Computed values

Task: estimate the r2SCAN meta-GGA result for Ba11Bi9O30 (P-1, no. 2).
Answer: E_form -2.04 eV/atom

Q: What does r2SCAN meta-GGA give for CeNi (Cmcm, no. 63)?
A: The E_form is -0.26 eV/atom.
As measured, it has a formation enthalpy of -0.314 eV/atom (powder, high-temperature direct synthesis calorimetry).

Q: What does r²SCAN+rVV10 give for matlockite-type BaClF (P4/nmm, no. 129)?
A: The E_form is -3.71 eV/atom.

Q: What does r2SCAN meta-GGA give for ZnMn2Se4 (Fd-3m, no. 227)?
A: The E_form is -0.77 eV/atom.

Task: estimate the r2SCAN meta-GGA result for CaLu2O4 (Pnma).
Answer: E_form -3.65 eV/atom

Q: What does r2SCAN meta-GGA give for Ta8Sn (R-3)?
A: The E_form is -0.01 eV/atom.

Q: What does r2SCAN meta-GGA give for KDyO2 (R-3m, no. 166)?
A: The E_form is -3.04 eV/atom.

Task: estimate the r2SCAN meta-GGA result for LiCdGe (P21/c, no. 14).
Answer: E_form -0.16 eV/atom

Q: What does r2SCAN meta-GGA give for Tl3V5O14 (P31m, no. 157)?
A: The E_form is -2.24 eV/atom.

Q: What does r2SCAN meta-GGA give for HfAu9 (C2/m)?
A: The E_form is -0.20 eV/atom.

Task: estimate the HSE06 hybrid DFT result for Mg2CdO3 (Immm, no. 71).
Answer: E_form -2.13 eV/atom

Task: estimate the r²SCAN+rVV10 result for CsSc(SeO3)2 (Pnma, no. 62).
Answer: E_form -1.94 eV/atom